crystal  space group  system  method  remark  result  experimental value
ordered CdTe0.25Se0.5S0.25  I-42m  -  r2SCAN meta-GGA  no self-trapped carrier was found  self-trapping energy for holes 0.00 eV  -
SiSeS  P21/c  -  r2SCAN+rVV10  -  net magnetic moment μ 0.00 μ_B/atom  -
ZrFe4Al  F-43m  -  r2SCAN meta-GGA  -  E_form -0.19 eV atom⁻¹  -
Sc5Pt2Sb  I4/mcm  -  r2SCAN meta-GGA  -  E_form -1.04 eV atom⁻¹  -
barium cadmium niobate (Ba3CdNb2O9)  P-3m1  -  r2SCAN meta-GGA  -  E_form -2.97 eV atom⁻¹  -
TlScS2  P63/mmc  -  HSE06 hybrid DFT  -  theoretical band gap 1.44 eV  band gap = 1.51 eV (optical)
GdZnSi  P-6m2  -  r2SCAN+rVV10  -  B0 92 GPa  -
MgSi  P21/m  (101) facet  r2SCAN meta-GGA  -  E_vac − EF 3.16 eV  -
beta-barium tetraborate  -  -  r2SCAN meta-GGA  -  shear modulus 127 GPa; elastic modulus 307 GPa  -
Cu48Sn15Sb  Fmm2  -  r2SCAN meta-GGA  -  theoretical band gap 0.00 eV  -
Ca2(Se2O5)(SeO3)  P-1  -  r2SCAN meta-GGA  -  net magnetic moment μ 0.00 μ_B/atom  -
Tl2MgF8  C2/m  -  HSE06 hybrid DFT  -  theoretical band gap 4.26 eV  -
RbGdO2  R-3m  -  r2SCAN meta-GGA  -  B0 83 GPa  -
GaV3O9  C2/c  -  HSE06 hybrid DFT  -  net magnetic moment μ 0.00 μ_B/atom  -
Ir3Si2  P-3m1  (10-11) facet  DFT-LDA  -  E_vac − EF 5.37 eV  -
scheelite-type dysprosium orthoniobate  -  -  HSE06 hybrid DFT  4f levels left out  theoretical direct band gap 5.62 eV; bandgap calculated with spin–orbit coupling (SOC) 5.45 eV  DyNbO4 (C2/c): optical gap = 4.93 eV (from a fit with excitons, not a Tauc plot, at room temperature, by diffuse reflectance, on a powder); DyNbO4 (monoclinic fergusonite, C2/c): band gap = 4.93 eV (powder, UV-vis diffuse reflectance)
CeAsS  Pnma  -  r2SCAN meta-GGA  -  B0 70 GPa  -
Cu2InBSe4  I-4  -  G0W0@r2SCAN  -  theoretical difference between the direct and fundamental G0W0 band gaps without excitonic effects 0.00 eV  -
Ba2ZnO3  C2/c  -  the study of doping limits (r2SCAN+rVV10, against HSE06's band edges)  -  E_pin(p-type) − E_VBM 0.32 eV  -
YAu2Al3  C2/m  (11-3) facet  the study of adsorption in HSE06+D4 (starting from r2SCAN's structures)  -  OH adsorption energy (HSE06+D4) -1.67 eV; Cl* adsorption energy ΔE_ads (hybrid DFT, HSE06+D4) -2.02 eV; E_ads(Cl) − E_ads(OH) (HSE06+D4) -0.35 eV  -
inverse perovskite Sc3InN  -  partner: Ag(001), face: (1 0 0)  r2SCAN+rVV10  -  interfacial adhesion work W_adh with Ag(001) at the r²SCAN+rVV10 level 2.07 J/m²  -
Mg3BiSb  P3m1  -  HSE06 hybrid DFT  -  theoretical direct band gap 1.02 eV; bandgap calculated with spin–orbit coupling (SOC) 0.05 eV  -
Mn2RuGe5  P-4n2  -  r2SCAN meta-GGA  -  mass density 7.93 g cm⁻³; formation energy ΔEcp relative to the most competing phases 128 meV per atom; E_coh 4.07 eV atom⁻¹; total density of states (TDOS) at EF 0.17 per eV per atom  -
Hf36GaSi17C18  P-6m2  without spin polarization  r2SCAN meta-GGA  -  mass density 10.70 g cm⁻³; E_coh 7.07 eV atom⁻¹; total density of states (TDOS) at EF 0.362 per eV per atom  -
ZrNb4  C2/m  -  r2SCAN meta-GGA  -  net magnetic moment μ 0.00 μ_B/atom  -
N2S3O  Cc  (22-1) facet  r2SCAN+rVV10  -  γ_surf 0.15 J/m²  -
Ti5Sn  Cmmm  (010) surface  RPBE  on the Ti side of (010), next to Ti  DFT-RPBE CO2 dissociation barrier relative to the adsorbed molecule 0.37 eV; dissociative chemisorption energy of CO2 with fragments on neighbouring sites at the RPBE level -5.55 eV  -
Pt6CuGa  Fm-3m  -  r2SCAN meta-GGA  -  net magnetic moment μ 0.00 μ_B/atom  -
RbYO2  R-3m  -  r2SCAN+rVV10  -  E_form -3.02 eV atom⁻¹  -
TaNbSe  P4/nmm  -  r2SCAN meta-GGA  -  ρph(300 K) along the best-conducting direction (r2SCAN) 67.25 μΩ cm; resistivity ratio of the least conductive to the most conductive direction at the r2SCAN level 3.55; electrical resistivity due to phonon scattering at 77 K, calculated with Ziman's formula and the r2SCAN functional 14.98 μΩ cm; r2SCAN phonon-limited TCR at 300 K 0.357 % per K; τ_Drude (300 K, r2SCAN) 5.7 fs; r2SCAN plasma frequency 3.11 eV  -
Nb2SiC  P63/mmc  -  r2SCAN meta-GGA  -  mass density 6.74 g cm⁻³; formation energy ΔEcp relative to the most competing phases 65 meV per atom; E_coh 6.90 eV atom⁻¹; total density of states (TDOS) at EF 0.30 per eV per atom  -
La3BiO6  I213  -  r2SCAN meta-GGA  -  atomic volume 18.2 Å³ per atom  -